First-principles data

Within rSCAN, the (010) surface of Mo3WSi8 (Immm) (11.8 Å thick film) is found to have a computed electronic band gap of 0.00 eV. Zr2Rh (I4/mcm) was studied in PBEsol, where its computed electronic band gap equals 0.00 eV. When it is measured, the band gap is 0 eV (a metal, no gap). GaAlSe3 (Cc) was studied in PBE, where its computed electronic band gap equals 1.29 eV. Within PBEsol, the (001) surface of MnWO4 (P2/c) (7.5 Å thick film) (remark: doubtful) is found to have a computed electronic band gap of 0.72 eV. Within HSE06@PBE, Ca6As3BrCl2 (P31m) is found to have a computed electronic band gap of 2.39 eV. Within LDA, Li3In2 (R-3m) is found to have a computed electronic band gap of 0.00 eV. Within HSE06, Sr2HfZrO6 (P4/mmm) is found to have a computed electronic band gap of 5.10 eV. The (100) surface of Ti3Pt3Ge2Si (I-4m2) (6.3 Å thick film) was studied in PBE, where its computed electronic band gap equals 0.00 eV. The (010) surface of AgCuS (Pnma) (7.9 Å thick film) was studied in PBEsol, where its computed electronic band gap equals 1.36 eV. In the lab, bulk AgCuS (room-temperature orthorhombic (beta), Cmc21) shows a band gap of 0.9 eV (optical diffuse reflectance). Within PBE, the (0001) surface of ilmenite NiTiO3 (9.2 Å thick film) is found to have a computed electronic band gap of 0.52 eV. Within HSE06@PBE, TaNbO5 (Pmn21) is found to have a computed electronic band gap of 4.07 eV. The (010) surface of Rh2O3(II)-type Al2O3 (9.6 Å thick film) was studied in HSE06, where its computed electronic band gap equals 4.17 eV. In the lab, bulk Al2O3 (R-3c) shows a band gap of 8.8 eV.